When Ca4BiTe2Br (I4/mmm, tetragonal) is calculated with rVV10, the volume is 32.6 Å3/atom.
When AlZrZn2 (P4/mmm, tetragonal) is calculated with HSE06, the volume is 17.0 Å3/atom.
When chalcopyrite silver thiogallate (I-42d, tetragonal) ((001) in-plane biaxial strain of -4.5%) is calculated with MS0, the volume is 20.9 Å3/atom. In the lab, unstrained AgGaS2 (I-42d) shows a volume of 21.30 Å³/atom (diffraction).
We ran r2SCAN+D3(BJ)-ATM on K5RbOTe2 (I4mm, tetragonal) and found that its electron band mass is 0.34 m₀.